Computed values

According to HSE06, chalcopyrite magnesium silicon arsenide has a calculated widest gap near the Fermi level of 1.894 eV and a calculated gap between filled and empty levels of 1.894 eV. Measurements on it find an optical gap of 1.83 eV (at an unstated temperature). At the RS-DDH level, Se_Sn in strontium orthostannate [#138] (site fraction 1/4) shows a calculated widest gap near the Fermi level of 3.504 eV and a calculated gap between filled and empty levels of 3.504 eV. When undoped Sr2SnO4 (Cmce) is measured, the optical gap is 4.6 eV (roughly, at an unstated temperature, by optical absorption). According to HSE06, Ga_S in silver sulfite [#14] (site fraction 1/8) has a calculated widest gap near the Fermi level of 1.770 eV, a calculated gap between filled and empty levels of 0.651 eV, a net spin moment of the cell of 0.999 μB and a largest spin moment on one atom of 0.291 μB. As measured, undoped Ag2SO3 (P21/c) has an optical gap of 3.31 eV (powder, UV-vis diffuse reflectance). According to HSE06, V_O× (site 4 of 7) in Ba1 Cu1 O7 P2 [#2] (44 atoms/cell) has a calculated widest gap near the Fermi level of 3.648 eV, a calculated gap between filled and empty levels of 3.648 eV, a net spin moment of the cell of 4 μB and a largest spin moment on one atom of 0.804 μB. According to sX-LDA, V_N× (next to 1 Al and 3 Sc) in Al3 Ga3 N8 Sc2 [#6] (32 atoms/cell) has a calculated widest gap near the Fermi level of 0.852 eV, a calculated gap between filled and empty levels of 0.585 eV, a net spin moment of the cell of 1 μB and a largest spin moment on one atom of 0.184 μB. According to GAM, Ge_Zn in monoclinic zinc tungstate (site fraction 1/4) (remark: doubtful) has a calculated widest gap near the Fermi level of 1.378 eV. At the WC level, As substituting for Si in wadsleyite (Mg2SiO4) [Imma] (1 in 4) shows a calculated widest gap near the Fermi level of 2.315 eV and a calculated gap between filled and empty levels of 0.141 eV. Experimentally, undoped Mg2SiO4 (forsterite, Pnma) has an optical gap of 7.5 eV (single crystal, onset of absorption, possibly excitonic, band gap may be higher, optical transmission). According to SCAN0, In_Ga× in Ga2 In2 O8 Sn1 [#12] (39 atoms/cell) has a calculated widest gap near the Fermi level of 4.340 eV and a calculated gap between filled and empty levels of 4.340 eV.